Calculated properties

compound & symmetry & system & method & remark & result & lab value \\
\hline
Co-Ni-Cu compound CoNi2Cu2 & R3m & +1.5% biaxial strain in the (0001) plane & DFT (PBEsol) & - & total magnetic moment per atom 0.46 μ_B/atom & - \\
SnPt2Se6 (tin platinum selenide) & P-3m1 & - & PBE+D3(BJ) & - & lattice parameter along the a axis 3.796 angstrom; c 15.61 angstrom; ρ 8.380 g/cm^3; average nearest-neighbor distance 2.594 angstrom; shortest Pt nearest-neighbour distance 2.527 angstrom; longest center-to-vertex distance in the Pt coordination polyhedron 2.535 angstrom & - \\
Fe-Pt compound FePt3 & P4/mmm & - & DFT (PBEsol) & - & total magnetic moment per atom 0.00 μ_B/atom & FePt3 (disordered fcc, Fm-3m): saturation moment per atom 1 μB (disordered by cold working, low temperature) \\
RuCo2NiSi8 & P2/m & - & DFT (PBE) & - & mean density of states in a window of roughly ±0.4 eV centred on EF 0.338 states/eV per atom & - \\
MgY2O4 (magnesium yttrium oxide) & I4/mmm & at 8 GPa & DFT-LDA & - & theoretical Eg^dir 3.040 eV & - \\
SrAl2ZrO6 & P4/mmm & - & DFT (PBEsol) & - & bulk elastic modulus 206 GPa & - \\
SrLaNi2S6 (strontium lanthanum nickel sulfide) & Fm-3m & - & r2SCAN meta-GGA & - & mean density of states in a window of roughly ±0.2 eV centred on EF 0.594 states/eV per atom & - \\
ordered Mg0.2Zn0.8O & R3m & -1% biaxial strain in the (10-10) plane & MACE-MPA-0 (machine-learned potential) & - & atomic volume 12.3 Å³/atom & - \\
NaLaZr2O6 & I-42m & +1% biaxial strain in the (001) plane & PET-MAD-S 1.6+D3(BJ) (machine-learned potential) & - & atomic volume 13.6 Å³/atom & - \\
RbFeTe2 (rubidium iron telluride) & C2/c & - & MS2 & - & maximum local spin moment 3.157 Bohr magnetons & - \\
ZnCd3Te2Se2 & Cmm2 & +1% biaxial strain in the (010) plane, other dimensions held & PBE0@PBE & - & theoretical Eg^dir 1.878 eV & - \\
LuLaO2S & P3m1 & +1.5% biaxial strain in the (0001) plane & SevenNet-l3i5 (machine-learned potential) & - & atomic volume 21.9 Å³/atom & - \\
Mo3TiS7Se & P3m1 & - & PBE+D3(BJ) & - & atomic volume 17.8 Å³/atom & - \\
thallium pertechnetate & I4_1/a & - & DFT (PBEsol) & - & direction-averaged hole mass mh (harmonic mean) 1.127 m_e; Hill-averaged shear modulus GH 8.49 GPa; E_Hill 22.82 GPa; elastic tensor component C11 33.69 GPa; elastic tensor component C12 22.38 GPa & - \\
hexagonal diamond tin & P6_3/mmc & -3% biaxial strain in the (11-20) plane, other dimensions held & DFT (PBEsol) & without LO-TO splitting & top zone-centre optical mode 201 cm^-1 & unstrained Sn (beta-Sn, body-centred tetragonal, I41/amd): highest zone-centre phonon 125.1 cm⁻¹ (300 K, Raman scattering) \\
LaAu2Si2 (lanthanum gold silicide) & I4/mmm & - & WC & - & mean density of states in a window of roughly ±0.2 eV centred on EF 0.275 states/eV per atom & - \\
BaTi3O6 & P4/mmm & at 12 GPa & DFT (PBEsol) & doubtful: the run may have ended in a false, metastable or unconverged electronic or spin state & total magnetic moment per atom 0.17 μ_B/atom & - \\
aluminium niobate & Imm2 & - & DFT (PBEsol) & - & atomic volume 16.8 Å³/atom & - \\
cobalt ferrite & Fd-3m & +1.5% biaxial strain in the (001) plane, other dimensions held & LAK & doubtful & strain energy -176.5 meV per atom; average in-plane normal stress (+ tensile, − compressive) 5.694 GPa & - \\
ordered Hg0.5Zn0.5S & P3m1 & - & mBJ & - & average electron effective mass 0.20 m_e & - \\
LuScCl6 (lutetium scandium chloride) & R3 & - & PET-OMat-S+D3(BJ) (machine-learned potential) & - & formation energy from the elements -2.50 eV per atom & - \\
antifluorite rubidium telluride & - & - & DFT-LDA & doubtful & direction-averaged hole mass mh (harmonic mean) 2.061 m_e & - \\
ordered Ba0.5Sr0.5Bi3 & P4/mmm & -3% uniaxial strain along [100] & DFT (PBE) & - & atomic volume 34.3 Å³/atom & - \\
Mn6SSe4Te & P3m1 & - & DFT (PBEsol) & - & atomic volume 24.7 Å³/atom & - \\
CoNi2GeSi2 & Pm & +3% biaxial strain in the (001) plane & DFT (PBEsol) & - & longest center-to-vertex distance in the Ge coordination polyhedron 2.738 angstrom; out-of-plane strain ε⊥ for the (001) orientation -3.996 % & - \\
InGaAlSb3 (indium gallium aluminum antimonide) & P3m1 & +0.75% uniaxial strain along [1-100] & DFT (PBEsol) & - & atomic volume 30.8 Å³/atom & - \\
Ru-Ni-Al compound RuNiAl2 & P4/mmm & +2% biaxial strain in the (110) plane & RPBE & - & atomic volume 13.5 Å³/atom & - \\
CuAu-ordered In0.5Ga0.5P & P-4m2 & - & DFT (PBE) & doubtful & total (electronic + ionic) dielectric constant 14.4 & - \\
ordered Ge0.7Si0.3 & R3m & +0.8% biaxial strain in the (10-10) plane & DFT (PBEsol) & doubtful: the gap is so narrow that the bands may be crossed or inverted & theoretical Eg^dir 0.260 eV & - \\
In4PbI6 (indium lead iodide) & Pbam & - & MACE-MPA-0 (machine-learned potential) & without LO-TO splitting & top zone-centre optical mode 117 cm^-1 & - \\
Ga2InAs2Sb & P3m1 & - & PBEsol+D3(BJ) & - & atomic volume 25.8 Å³/atom & - \\
AlGaNP & Pmm2 & +2% biaxial strain in the (001) plane & DFT (PBEsol) & - & atomic volume 15.3 Å³/atom & - \\